Computed values

LaAgAu3 in Imm2 by r²SCAN => volumetric mass density 12.79 g cm⁻³, average nearest-neighbor distance 2.763 Å, unit-cell parameter a 4.912 Å, b lattice parameter 6.643 Å, unit-cell edge length c 6.667 Å, avg. distance from Au to its 9 NNs 2.999 Å
NaBaLaBr6 in P3 by r²SCAN => volumetric mass density 4.655 g cm⁻³, average nearest-neighbor distance 3.110 Å, unit-cell parameter a 8.173 Å, unit-cell edge length c 4.801 Å, average distance from the Ba site to its 9 nearest neighbors 3.330 Å
SrPb2SiCl2 in C2/m by r²SCAN => volumetric mass density 5.178 g cm⁻³, average nearest-neighbor distance 2.845 Å, avg. distance from Sr to its 6 NNs 3.023 Å, avg. distance from Pb to its 6 NNs 3.256 Å
ordered Na0.25Li0.75H in Pm-3m by GGA-PBEsol => volumetric mass density 1.033 g cm⁻³, average nearest-neighbor distance 2.126 Å, unit-cell parameter a 4.252 Å, avg. distance from Li to its 6 NNs 2.126 Å, avg. distance from Na to its 6 NNs 2.126 Å
GeTi3C3Sn in Amm2 by GGA-PBEsol => volumetric mass density 4.863 g cm⁻³, average nearest-neighbor distance 2.096 Å, unit-cell parameter a 3.381 Å, b lattice parameter 7.256 Å, unit-cell edge length c 10.33 Å, average distance from the Ti site to the atoms in its nearest-neighbour shell 2.027 Å
ordered K0.25Rb0.75SrBi in I4mm by HSE => volumetric mass density 4.292 g cm⁻³, average nearest-neighbor distance 3.480 Å, unit-cell parameter a 8.104 Å, unit-cell edge length c 17.46 Å, average distance from Rb to the nearest atom 3.693 Å, average distance from K to the nearest atom 3.636 Å
Ta4Zr2C3 in P31m by r²SCAN => volumetric mass density 11.77 g cm⁻³, average nearest-neighbor distance 2.207 Å, unit-cell parameter a 5.494 Å, unit-cell edge length c 5.087 Å, average distance from the Zr site to its 3 nearest neighbors 2.296 Å
elpasolite Cs2NaYF6 by r²SCAN => volumetric mass density 4.463 g cm⁻³, average nearest-neighbor distance 2.394 Å, unit-cell parameter a 9.012 Å, average distance from the F site to its 2 nearest neighbors 2.253 Å [measured: a = 9.057 Å (powder X-ray diffraction)]
HfW2NbSi4 in Pmm2 by r²SCAN => volumetric mass density 9.974 g cm⁻³, average nearest-neighbor distance 2.603 Å, unit-cell parameter a 3.156 Å, b lattice parameter 8.012 Å, unit-cell edge length c 4.948 Å, average distance from the Hf site to its 12 nearest neighbors 2.870 Å
Na2GaF5 in P4/mmm by r²SCAN => volumetric mass density 3.060 g cm⁻³, average nearest-neighbor distance 2.073 Å, unit-cell parameter a 5.528 Å, unit-cell edge length c 3.741 Å, average distance from the Na site to its 10 nearest neighbors 2.719 Å
LuTaS4 in C2/c by r²SCAN => volumetric mass density 6.378 g cm⁻³, average nearest-neighbor distance 2.423 Å, unit-cell parameter a 7.785 Å, b lattice parameter 13.37 Å, unit-cell edge length c 6.070 Å, angle between the a and c axes of the conventional cell 127.0 deg
MnFeCo6B4 in Amm2 by r²SCAN => volumetric mass density 7.973 g cm⁻³, average nearest-neighbor distance 2.113 Å, unit-cell parameter a 4.164 Å, b lattice parameter 7.190 Å, unit-cell edge length c 7.062 Å, avg. distance from Mn to its 15 NNs 2.480 Å
Sr4MgSe5 in R-3m by r²SCAN => volumetric mass density 4.463 g cm⁻³, average nearest-neighbor distance 3.039 Å, unit-cell parameter a 4.325 Å, unit-cell edge length c 53.03 Å, average distance from the Sr site to its 6 nearest neighbors 3.107 Å
ordered Cs0.5Rb0.5VP2 in F-43m by r²SCAN => volumetric mass density 2.857 g cm⁻³, average nearest-neighbor distance 2.688 Å, unit-cell parameter a 10.11 Å, average distance from the P site to its 2 nearest neighbors 2.188 Å
CaBe2PAs in I4mm by GGA-PBEsol => volumetric mass density 3.378 g cm⁻³, average nearest-neighbor distance 2.403 Å, unit-cell parameter a 3.633 Å, unit-cell edge length c 12.21 Å, average distance from the Ca site to its 20 nearest neighbors 3.384 Å
Ta2Pd in I4/mmm by r²SCAN => volumetric mass density 15.46 g cm⁻³, average nearest-neighbor distance 2.812 Å, unit-cell parameter a 2.812 Å, unit-cell edge length c 12.73 Å, average distance from the Ta site to its 14 nearest neighbors 3.045 Å